Computed values

According to HSE06, ordered Ge0.25Si0.75 (No. 115) (+0.8% uniaxial deformation along [100]) has a calculated bandgap of 1.01 eV.

According to r²SCAN+SOC, C15 NbCo2 (Fd-3m) (+2% uniaxial strain along [111]) has a volume per atom of 12.5 Å3/atom. In experiments on unstrained NbCo2 (Fd-3m), the volume is 12.95 Å³/atom (diffraction).

At the HSE06 level, Sr4PN3 (Cm) shows a near-Fermi-level density of states (DOS, window half-width ≈ 0.4 eV) of 0.375 states/eV per atom.

At the B1WC level, Cs2H2S (C2/c) shows a calculated E_g (direct) of 3.999 eV.

According to PET-OMat-S (machine-learned potential), Ag3TaS3Se (R3m) has a bulk modulus of 22 GPa.

At the HSE06 level, Hf2Ti2CN3 (P-3m1) shows a near-Fermi-level density of states (DOS, window half-width ≈ 0.2 eV) of 0.220 states/eV per atom, a VRH shear modulus G of 147.7 GPa, a Hill Young's modulus E_H of 375.2 GPa, a stiffness matrix element C11 of 542.5 GPa, a stiffness matrix element C12 of 164.6 GPa and a stiffness matrix element C13 of 94.32 GPa.

At the r²SCAN+D3(BJ) level, Hf3Te2SH3Br3 (No. 8) shows a mean S–neighbor distance (6 nearest neighbors) of 2.586 Å and a mean Te–neighbor distance (6 nearest neighbors) of 2.880 Å.

At the HSE06 level, Sc3S2 (R-3m) shows a formation energy of -1.65 eV per atom.